Computed values

At the DFT (LDA) level, a sheet of MoSTe (space group P63mc) (3 layers) (remark: doubtful) shows a work function Φ of 3.58 eV.

According to HSE03, the (001) surface of HfPdSi (space group Pnma) (11.4 Å film) (remark: doubtful: the step to a band edge, which was taken from another method's bands, may not hold here) has a work function Φ of 3.96 eV.

At the PBE+D3(BJ) level, the Al2 Sn1(11$\bar{2}$0) surface (space group P6$_{2}$22) (11.2 Å thick film) shows a work function Φ of 4.15 eV.

According to DFT-PBE, the Hf1 N3 Nb1 Zr1(010) surface (space group Imm2) (6.7 Å thick film) has a work function Φ of 2.38 eV.

According to DFT-PBEsol, the (010) surface of orthorhombic NiGe (space group Pnma) (6.9 Å film) has a work function Φ of 4.67 eV.

At the DFT-PBEsol level, the Ag2 Ga1 Li1(110) surface (space group Fm$\bar{3}$m) (4.5 Å thick film) shows a work function Φ of 3.89 eV.

According to DFT-PBE, the Mo1 W2(001) surface (space group Fmmm) (20.2 Å thick film) has a work function Φ of 4.77 eV.

At the TPSS level, S$_{\mathrm{I}}$ in a sheet of I1 Lu1 P1 Tl1 (25% S doping) (remark: doubtful) shows a work function Φ of 5.33 eV.

According to PBE+D3(BJ), a 2D form of In2 Te3 (space group R$\bar{3}$m) (1 monolayer) has a work function Φ of 5.28 eV.

When the (11-20) surface of ScB2 (P6/mmm) is measured, the work function is 5 eV (single crystal, (11-20) face, synchrotron X-ray photoemission). According to DFT (LDA), the AlB2-type ScB$_{2}$(11$\bar{2}$0) surface (space group P6/mmm) (4.7 Å thick film) has a work function Φ of 3.94 eV.

According to DFT-PBE, the Ni1 Si2 Ti1(100) surface (space group Pmn2$_{1}$) (5.7 Å thick film) has a work function Φ of 4.42 eV.

At the DFT-PBEsol level, the Cu1 Y1(110) surface (space group Pm$\bar{3}$m) (9.7 Å thick film) shows a work function Φ of 3.26 eV.